DFT results

1. In1 O8 Si2 Ta1 (I-4m2, no. 119): HSE06@PBE calculated Eg (direct) 5.864 eV
2. Ge2 N8 Si3 Sn1 (Pm, no. 6): PBEsol isotropic shear modulus μ (Hill approximation) 79.62 GPa, Hill Young's modulus EH 204.2 GPa
3. Ag10 Cu2 Sb1 Sn3 (Pm, no. 6), uniaxial strain ε = -1.6% along [010]: r2SCAN lattice parameter along the a axis 6.067 Å, lattice parameter b 4.632 Å, lattice constant c 10.34 Å, density 9.624 g/cm3, average nearest-neighbor distance 2.863 Å, minimum first-shell coordination distance d_min of Sn 2.823 Å
4. tungsten(IV) sulfide, nanosheet, under an in-plane biaxial strain of +1%: HSE06@PBE calculated energy gap 2.14 eV
5. cubic perovskite barium metatitanate, initial space group: Pm-3m: SevenNet-0 (machine-learned potential) volume 13.1 Å³ per atom; vs observed: volume 12.89 Å³/atom (diffraction)
6. Al3 Ga1 O6 (Cm, no. 8), (010)-plane biaxial strain: +4.5%: LDA calculated energy gap 2.85 eV; vs observed: Al3 Ga1 O6 (alloy, R-3c): band gap 7.88 eV (film, XPS energy-loss onset)
7. Ge1 Si3 (R3m, no. 160), under uniaxial strain of +2.4% in the [0001] direction, other dimensions fixed: PBEsol electron effective mass m* 0.27 m₀
8. Zn5S4Se (Imm2): PBEsol hole effective mass (harmonic mean over directions) 0.361 m₀
9. RuCo2Si6 (P-3m1), at 5 GPa: SevenNet-l3i5 (machine-learned potential) volume 13.1 Å³ per atom
10. Al1 Co2 Cu1 O4 (C2/m, no. 12), (001)-plane biaxial strain: -1%: PET-OMat-S (machine-learned potential) volume 10.0 Å³ per atom
11. S1 Se5 Sn3, nanosheet: SCAN (remark: doubtful) IP 6.41 eV
12. hexagonal close-packed elemental ruthenium, pressurized to 16 GPa: WC D(E) averaged from about 0.2 eV below to about 0.2 eV above EF 0.764 states/eV per atom
13. FePt2Ni (P-6m2): revPBE net magnetization 1.05 μB per atom
14. Cl6 Cs1 Rb1 Tl1 Y1 (F-43m, no. 216): rev-vdW-DF2 ΔEf -2.12 eV/atom
15. CdZnTe2 (R3m), -1.2% biaxial strain in the (0001) plane: revTPSS electron effective mass m* 0.08 m₀
16. Pb2HfSnO6 (P4/mmm): r2SCAN calculated energy gap 2.97 eV
17. Mo1 S1 Se1, nanosheet: HSEsol (remark: doubtful) IP 5.75 eV
18. Ga1 In1 S2, nanosheet: PBEsol IP 6.38 eV
19. In4 S1 Se1 Te2 (P3m1, no. 156): PBE+D3 volume 32.6 Å³ per atom
20. CaPtGa (Pnma), -2% uniaxial strain along [100]: PET-OMat-S (machine-learned potential) strain-induced change in total energy 1.785 meV atom⁻¹, uniaxial stress (+ tensile, − compressive) -1.319 GPa
21. ScIn3O6 (R3): HSEsol calculated Eg (direct) 3.451 eV
22. C4 Ge1 Si3 Sn2 (Cm, no. 8): r2SCAN+rVV10 volume 14.4 Å³ per atom
23. Nb1 S4 Sb1 (I-4, no. 82): B3LYP calculated Eg (direct) 1.433 eV
24. Ti3CN2 (P-3m1), +3% shear strain between [0001] and [11-20]: PET-OMAD-S (machine-learned potential) strain-induced change in total energy 5.343 meV atom⁻¹, tangential stress 6.019 GPa
25. Ag2 B2 C1 Tm1 (I4/mmm, no. 139): SevenNet-l3i5 (machine-learned potential) bulk modulus K 150 GPa
26. HfVSe4 (P21/c): PBEsol net magnetization 0.17 μB per atom
27. C1 Cr2 N1 (P-6m2, no. 187), uniaxial strain ε = -3% along [0001]: PBE D(E) averaged from about 0.2 eV below to about 0.2 eV above EF 0.483 states/eV per atom, strain-induced change in total energy 18.04 meV atom⁻¹, uniaxial stress (+ tensile, − compressive) -23.14 GPa
28. HfNb3C4 (P-43m): PET-OMAD-S (machine-learned potential) volume 14.2 Å³ per atom
29. Hf1 Mo1 Nb2 Si4 (Pmmm, no. 47), pressurized to 20 GPa: PBE D(E) averaged from about 0.2 eV below to about 0.2 eV above EF 0.510 states/eV per atom
30. La1 Na1 O6 Ru2 (P4/mmm, no. 123): SevenNet-l3i5 (machine-learned potential) volume 12.4 Å³ per atom
31. Cu1 O3 Sn2 (Cmm2, no. 35): PBE+D3(BJ) volume 16.5 Å³ per atom
32. tantalum disulphide, nanosheet, under an in-plane biaxial strain of +1.5%: PBEsol average nearest-neighbor distance 2.466 Å, height difference Δz between the highest and lowest atoms 3.022 Å, minimum first-shell coordination distance d_min of S 2.466 Å, d_max from S to its first coordination shell 2.466 Å